LDA gives HgPbF4 (space group #123) a volume per atom of 14.8 A^3/atom. PET-OMat-S (machine-learned potential) predicts that half-Heusler TiNiGe has a volume per atom of 15.1 A^3/atom. When unstrained ZnS (F-43m) is measured, the volume is 19.84 Å³/atom (diffraction). LDA gives cubic ZnS (+3% uniaxial strain along [001]) a volume per atom of 18.6 A^3/atom. PBEsol predicts that LaCo2B2 (space group #139) (+1% uniaxial strain along [001]) has a volume per atom of 12.9 A^3/atom.